cubic CuRu3 in Pm-3m, no. 221, (1 1 1) facet, 6.5 Å slab; PET-OMat-S (machine-learned potential); surface energy σ: 1.88 J/m^2
Al2BeNi3, (010) slab, parent-cubic {110} orientation, thickness of about 12 Å, with replacement of the outermost aluminum by indium; DFT (PBEsol); near-Fermi-level density of states (DOS, window half-width ≈ 0.2 eV): 0.544 states/eV per atom
sphalerite (zinc sulfide), (1 1 0) facet, 3.9 Å slab; HSE06@PBE; calculated electronic band gap: 3.94 eV; vs expt.: bulk ZnS (zincblende, F-43m): band gap 3.7 eV (300 K)
hexagonal Al5Ni2 in P63/mmc, no. 194, neutral C interstitial, supercell size: 28 atoms; DFT (PBE); near-Fermi-level density of states (DOS, window half-width ≈ 0.4 eV): 0.352 states/eV per atom
monoclinic As2MgO6 in C2/m, no. 12; DFT (PBEsol); ΔEf: -1.53 eV atom⁻¹
Mo3WS4Se4, sheet; HSE06@PBE (remark: doubtful); E_vac − E_CBM: 3.92 eV
trigonal ordered Cd0.5Zn0.5Se0.5Te0.5 in P3m1, no. 156, (11-20) facet, 8.5 Å slab; LAK; calculated electronic band gap: 2.15 eV
trigonal CdMg3Te6Zn2 in P31m, no. 157, (10-10) facet, 20.1 Å slab; DFT (PBEsol); surface energy σ: 0.30 J/m^2
BaCdPF in P4/nmm, (100) surface, 13.1 Å film; PW91 (remark: doubtful: it includes the strain energy of another functional's geometry); surface energy σ: 0.60 J/m^2
trigonal CPb3Se in P3m1, no. 156, isolated sheet, 1 layer thick; DFT (PBE); near-Fermi-level density of states (DOS, window half-width ≈ 0.2 eV): 0.424 states/eV per atom
tetragonal LaLiO6Ti2 in P4/mmm, no. 123; r2SCAN meta-GGA; cell volume per atom: 11.6 Å³ per atom
Pb5SSe4 in I4/mmm, (110) surface, 12.1 Å film; RPBE (remark: doubtful: it includes the strain energy of another functional's geometry); surface energy σ: 0.00 J/m^2
trigonal HfSSe in P-3m1, no. 164, I atom occupying a Se lattice site (site 1 of 2), sublattice concentration 1/16; vdW-DF-cx (remark: doubtful); total magnetization of the cell: 0.272 μ_B; max. atomic spin moment ms: 0.047 μ_B
trigonal ordered In0.5Al0.5Se0.5Te0.5 in P3m1, no. 156, Sb atom occupying a Se lattice site (next to 3 Al), Sb doping level: 12.5%; rev-vdW-DF2 (remark: doubtful); total magnetization of the cell: 0.311 μ_B; max. atomic spin moment ms: 0.027 μ_B
cubic sodium in Im-3m, no. 229; PET-OMat-S (machine-learned potential); cell volume per atom: 36.9 Å³ per atom; vs expt.: volume 37.71 Å³/atom (5 K, diffraction)
Ti6Si6C11As in P3m1, middle pair; DFT (PBEsol); length of lattice vector a: 6.463 angstrom; c-axis length: 16.18 angstrom; shortest As–As distance: 4.547 angstrom
trigonal ordered Hf0.5Zr0.5S1.5Te0.5 in P3m1, no. 156; DFT-LDA; near-Fermi-level density of states (DOS, window half-width ≈ 0.4 eV): 0.220 states/eV per atom
rhombohedral AlAsBSb in R3m, no. 160, (11-20) facet, 7.8 Å slab; PBE+rVV10L; calculated lowest direct band-gap energy E_dir: 0.855 eV
Mg3Zn2O5 in Immm, (001) surface, 15.1 Å film; rigid-ion Morse (force field); surface energy σ: 1.96 J/m^2
Ba4Zn2BiSb3 in Cm; PET-OMAD-S (machine-learned potential); ΔEf: -0.84 eV atom⁻¹
K3RbH4 in Pm-3m; DFT (PBE); B0: 14 GPa
cubic ordered HgTe0.25S0.75 in P-43m, no. 215; PET-OMat-S (machine-learned potential); Voigt–Reuss–Hill shear modulus: 14.70 GPa; Hill Young's modulus EH: 39.66 GPa; maximum zone-centre vibrational frequency of the computational cell: 224.6 cm-1; ΔE_mix vs. F-43m HgTe and F-43m HgS: 20.16 meV atom⁻¹; isotropic Poisson ratio (VRH): 0.349; vL (polycrystal): 2.955 km/s
ordered In0.5Ga0.5S0.5Se0.5, Br atom occupying a S lattice site in a sheet, sublattice concentration 1/9; DFT (PBE) (remark: doubtful); work function Φ: 4.17 eV
A15 Mo3Ga in Pm-3n, neutral Mo vacancy, 32-atom cell, Mo-rich; MACE-MPA-0 (machine-learned potential); ΔEf: 2.16 eV
α-Ga2O3 in R-3c; PET-OMat-S (machine-learned potential); cell volume per atom: 10.1 Å³ per atom; vs expt.: Ga2O3 (C2/m): volume 10.44 Å³/atom (273 K, diffraction)
hexagonal cesium cadmium bromide in P63/mmc, no. 194, (10-10) facet, 19.8 Å slab; RPBE; IP: 5.72 eV
hexagonal Au5K in P6/mmm, no. 191; DFT (PBE); near-Fermi-level density of states (DOS, window half-width ≈ 0.4 eV): 0.227 states/eV per atom
thortveitite (scandium disilicate) in C2/m, no. 12, (1 1 0) facet, 5.1 Å slab; DFT (PBEsol); E_vac − E_CBM: 3.25 eV
cubic niobium monoxide in Pm-3m, no. 221, (1 1 0) facet, 6.9 Å slab; r2SCAN meta-GGA (remark: doubtful: it includes the strain energy of another functional's geometry); surface energy σ: 2.74 J/m^2
TiNbGe2Si2 in C2, (100) surface, 8.5 Å film; DFT (PBEsol); mean nearest-neighbour distance: 2.587 angstrom; extent of the slab's atomic coordinates along the surface normal: 6.780 angstrom; smallest interatomic separation: 2.544 angstrom
monoclinic Hf2SSe5Zr in Cm, no. 8, isolated sheet, 2-layer; HSE06@PBE; IP: 6.09 eV
orthorhombic O6Si2Ti in C222, no. 21, neutral F interstitial, supercell size: 36 atoms; DFT (PBE); total magnetization of the cell: 1 μ_B; max. atomic spin moment ms: 0.225 μ_B